First-principles data

Calculations on Au4CoGa in Cmmm with DFT (r2SCAN) yield a magnetization M of 0.33 μB/atom. With DFT (PBEsol), we obtain for Ca2Al3GaSe8 in Pm a conduction-band effective mass of 0.53 mₑ. With PET-OMat-S (machine-learned potential), we obtain for CrW2CN2 in I4/mmm a bulk modulus of 321 GPa. Calculations on Ge4SSe2Te in P4mm with PET-MAD-S 1.6 (machine-learned potential) yield a formation energy per atom of -0.10 eV per atom. With DFT (r2SCAN), we obtain for Zn6Se4TeS in C222 a hole effective mass mh* harmonically averaged over directions of 0.335 mₑ. With mBEEF, we obtain for Cs2InBiI6 in R3 a hole effective mass mh* harmonically averaged over directions of 0.056 mₑ. Calculations on CdGeO3 in R-3c with MACE-MPA-0 (machine-learned potential) (remark: without LO-TO splitting) yield a top zone-centre optical mode of 674 1/cm. Calculations on ZnCd5S2Te4 in P3m1 with DFT (LDA) yield a formation energy per atom of -0.44 eV per atom. With DFT (LDA), we obtain for CsRbNaYCl6 in F-43m (-2.4% biaxial strain in the (001) plane) (remark: doubtful) a hole effective mass mh* harmonically averaged over directions of 1.543 mₑ. With MACE-MPA-0 (machine-learned potential), we obtain for Cs4CdZnGe2 in C2/m a bulk modulus of 11 GPa. Calculations on Cd3Hg2SeTe4 in R3m with SevenNet-0 (machine-learned potential) yield a Hill shear modulus of 9.73 GPa, an aggregate Young's modulus Y (VRH) of 26.72 GPa, a C11 of 50.39 GPa, a C12 of 28.47 GPa, a C13 of 26.11 GPa and a C33 of 54.64 GPa. With B3PW91, we obtain for C6Br6 in P21/c (on the lattice of C6I6) a calculated Eg (direct) of 4.228 eV. Calculations on Zn2WO4 in C2/c with MACE-MPA-0 (machine-learned potential) (remark: without LO-TO splitting) yield a top zone-centre optical mode of 807 1/cm. Calculations on Fe3Mn in P2/m with BEEF-vdW yield a formation energy per atom of 0.06 eV per atom. Calculations on C6H4ClNO2 in P-1 (at 3 GPa) with r2SCAN+D3(BJ) (remark: doubtful: the cell isn't fully relaxed) yield an atomic volume of 9.4 Å³/atom. In the lab, C6H4ClNO2 (P-1) at ambient pressure shows a volume of 11.01 Å³/atom (90 K, diffraction). With DFT (LDA), we obtain for La2Ni3MnSi4 in P-4m2 (on the lattice of La2Ni3MnGe4) a magnetization M of 0.25 μB/atom. Calculations on Fe14AlSn in Cmmm (-1% biaxial strain in the (010) plane) with hybrid DFT (HSE06) yield a magnetization M of 2.36 μB/atom. With DFT (PBEsol), we obtain for Cu2PbS2Te in Imm2 (at 1 GPa) a longest center-to-vertex distance in the Cu coordination polyhedron of 2.213 angstrom and a volumetric change of -1.551 %. With MACE-MPA-0 (machine-learned potential), we obtain for Sn7Te in Fm-3m a Hill shear modulus of 4.88 GPa, an aggregate Young's modulus Y (VRH) of 14.16 GPa, a C11 of 48.41 GPa, a C12 of 47.22 GPa, a C44 of 13.54 GPa and a ν_VRH of 0.450. With DFT (r2SCAN), we obtain for CrB2 in R-3m (+2.4% biaxial strain in the (10-10) plane) a D(E) averaged from about 0.2 eV below to about 0.2 eV above EF of 0.396 states/eV per atom, an energy difference ΔE with respect to the unstrained lattice of 19.43 meV atom⁻¹ and a mean biaxial stress (tension positive) of 16.03 GPa. Calculations on Zr2Ti3Ge4 in P21/c with MS-PBEl yield a D(E) averaged from about 0.4 eV below to about 0.4 eV above EF of 0.593 states/eV per atom. With DFT (r2SCAN), we obtain for TaNb3As4 in Cm an atomic volume of 17.5 Å³/atom. With DFT (r2SCAN), we obtain for Sn4HgS5 in R-3m a formation energy per atom of -0.33 eV per atom. With PET-OMat-S (machine-learned potential), we obtain for HfTiN2 in Pmmn a lowest optical phonon frequency at Γ (imaginary shown as negative) of 120.1 1/cm.